First-principles data

Compound	Space group	Case	Functional	Remark	Highest optical phonon frequency at Γ [cm-1]	experiment
monoclinic aluminum niobate (AlNbO4)	P2/c, monoclinic	-	MACE-MPA-0+D3(BJ) (machine-learned potential)	without LO-TO splitting	797	-
rhombohedral ScCdAlO4	R3m, rhombohedral	-	r2SCAN meta-GGA	without LO-TO splitting	715	-
tetragonal LaCo2SnSi	I4mm, tetragonal	-	r2SCAN meta-GGA	without LO-TO splitting	381	-
orthorhombic Rb2CuAuC4	Pmmm, orthorhombic	under an applied pressure of 1.5 GPa	r2SCAN meta-GGA	without LO-TO splitting	2052	-
rhombohedral B4N2PAs	R3m, rhombohedral	uniaxial [11-20] strain of +1.6%	SevenNet-l3i5 (machine-learned potential)	without LO-TO splitting	1087	-
Ca2LaNbO6	R3	-	r2SCAN meta-GGA	without LO-TO splitting	723	-
HfZr2C	Cmmm	-	MACE-MPA-0 (machine-learned potential)	without LO-TO splitting	469	-
tetragonal ordered Hg0.25Cd0.5Zn0.25Te	I-4, tetragonal	-	DFT (PBEsol)	without LO-TO splitting	173	-
monoclinic Li2SiSe3	Cc, monoclinic	cell parameters taken from Li2SiS3	r2SCAN meta-GGA	without LO-TO splitting	514	-
trigonal TiSnPtS6	P3m1, trigonal	-	rVV10	doubtful: the cells may differ in a second way, such as a distortion that only some of them made, so their differences needn't come from the stated change; without LO-TO splitting	349	-
NiAuIn	Imma	+1% uniaxial strain along [010]	MACE-MPA-0 (machine-learned potential)	without LO-TO splitting	211	-
orthorhombic MgZn2SeTe2	Imm2, orthorhombic	[100]–[010] shear strain: +6.75%	DFT (PBEsol)	without LO-TO splitting	271	-
SiSe2	Pa-3	-	MACE-MPA-0 (machine-learned potential)	without LO-TO splitting	242	SiSe2 (bulk chain structure of edge-sharing tetrahedra, Ibam): highest zone-centre phonon 515 cm⁻¹ (Raman)
MgZnSe2	Pmn21	-	r2SCAN meta-GGA	without LO-TO splitting	274	-
monoclinic Hf2VCN2	Cm, monoclinic	-	PET-OMat-S (machine-learned potential)	without LO-TO splitting	623	-
Nb3Sc2Zn	P4/mmm	-	PET-OMat-S (machine-learned potential)	without LO-TO splitting	205	-
rhombohedral ordered Ge0.75Sn0.25Te	R-3m, rhombohedral	-	r2SCAN meta-GGA	without LO-TO splitting	155	-
orthorhombic TaHf2MoCo2	Fmm2, orthorhombic	-	SevenNet-l3i5 (machine-learned potential)	without LO-TO splitting	206	-
rhombohedral Ta3MoO6	R3, rhombohedral	-	DFT (PBEsol)	without LO-TO splitting	607	-
rhombohedral tin disulfide (SnS2)	R-3m, rhombohedral	-	r2SCAN+D3(BJ)	without LO-TO splitting	362	SnS2 (P-3m1): highest zone-centre phonon 339 cm⁻¹ (single crystal, room-temperature far-infrared reflectivity)
K2MgSiTe4	I-4	-	PET-MAD-S 1.6 (machine-learned potential)	without LO-TO splitting	351	-
orthorhombic TiGaSi	Cmcm, orthorhombic	under an applied pressure of 3 GPa	r2SCAN meta-GGA	without LO-TO splitting	414	-
trigonal Mg2Pd3Sb	P-3m1, trigonal	+1.2% (0001) biaxial strain	PET-MAD-S 1.6 (machine-learned potential)	without LO-TO splitting	253	-
rhombohedral ordered InP0.5As0.5	R3m, rhombohedral	+1% (0001) biaxial strain	DFT (PBEsol)	without LO-TO splitting	315	-
tetragonal AgGa2PTe2	I-4m2, tetragonal	-	SevenNet-0 (machine-learned potential)	without LO-TO splitting	295	-
tetragonal NiPdIn4	P4/mmm, tetragonal	-	r2SCAN meta-GGA	without LO-TO splitting	183	-
trigonal lithium hexafluorogermanate (Li2GeF6)	P-31m, trigonal	-	DFT (PBEsol)	without LO-TO splitting	590	-
tetragonal SrNi2Si2	I4/mmm, tetragonal	-3.6% (001) biaxial strain	r2SCAN meta-GGA	without LO-TO splitting	379	-
rhombohedral HfTeH2	R3m, rhombohedral	-	HISS	without LO-TO splitting	1327	-
tetragonal HfTi2Ag3	P4/mmm, tetragonal	-	HSE06 hybrid DFT	without LO-TO splitting	204	-
Ga2S2Se	Imm2	-	DFT (PBEsol)	without LO-TO splitting	334	-
tetragonal Ni2PtPd	P4/mmm, tetragonal	-	SOGGA	without LO-TO splitting	261	-